DFT results

At the r²SCAN level, Rb2Li2SnO4 (space group C2/m) shows an atomic volume of 13.6 Å^3/atom. According to rev-vdW-DF2, AgAuCuZn (space group Pmmm, No. 47) has a calculated energy gap of 0.00 eV. At the GGA-PBEsol level, ZnIr2Sn2 (space group P-3m1, No. 164) shows a minimum optical phonon frequency ω_min at the Γ point (imaginary modes negative) of 76.76 cm-1, a phonon-limited basal-plane resistivity at 300 K of 14.61 micro-ohm cm, a ρc (phonon-limited, 300 K) of 32.22 micro-ohm cm, a total EPC strength λ of 0.464 and an electronic mean free path ℓ at 300 K of 7.229 nm. According to PET-OMAD-S (machine-learned potential), Cd4PbSTe4 (space group R3m, No. 160) has an elastic stiffness constant C11 of 47.97 GPa, an elastic stiffness constant C12 of 33.09 GPa, an elastic stiffness constant C13 of 27.24 GPa, an elastic stiffness constant C33 of 69.97 GPa and an elastic stiffness constant C44 of -11.84 GPa. At the HSE level, Co2HfSi2 (space group I4/mmm, No. 139) (ε_biax = -0.75% in the (100) plane) shows a density of states N(E) averaged over approximately EF ± 0.2 eV of 0.284 states/eV per atom, an energy relative to the unstrained structure of 1.773 meV per atom and an average of the two in-plane principal stresses (tension taken as positive) of -3.009 GPa. According to r²SCAN, Sc2InAlN4 (space group Pm, No. 6) has a ΔHf of -1.37 eV/atom. At the GGA-PBEsol level, Ga3BNAs3 (space group Amm2, No. 38) shows an atomic volume of 17.2 Å^3/atom. At the HSE level, ZrIn2Ga (space group I4/mmm) (at 1.5 GPa) shows a minimum optical phonon frequency ω_min at the Γ point (imaginary modes negative) of 91.61 cm-1. According to r²SCAN, Co6Zn3Si2Ge (space group Cmmm, No. 65) (ε_biax = +2% in the (001) plane) has a longest Co–X distance (X = first-shell neighbor) of 2.845 Å and an out-of-plane strain normal to (001) of -2.485 %. According to GGA-PBEsol, Sc3Hf2ZrNi6 (space group C2/m, No. 12) (remark: doubtful: the cell and its end members may not have kept one structure) has an excess enthalpy over a mechanical mixture of P4/mmm ScZrNi2 and P4/mmm ScHfNi2 of 0.045 meV per atom. At the vdW-DF-cx level, Al4BAs3Sb2 (space group Cm, No. 8) shows a calculated minimum direct energy gap of 0.811 eV. At the HSE level, In2GaAlSbAs3 (space group P1, No. 1) shows a calculated energy gap of 0.90 eV. In experiments on KTaO3 (Pm-3m), the smallest direct gap is 4.15 eV (295 K, spectroscopic ellipsometry). According to DD-RSH-CAM, KTaO3 (space group Pm-3m) has a calculated minimum direct energy gap of 5.332 eV. According to r²SCAN, BaSr3Bi2In2S10 (space group Cm, No. 8) has an εs of 26.4. At the PBE0 level, SiGeS4 (space group P2_1, No. 4) shows a calculated energy gap of 4.38 eV. At the GGA-PBEsol level, YTiIr2Al (space group I-4m2) shows an atomic volume of 18.1 Å^3/atom.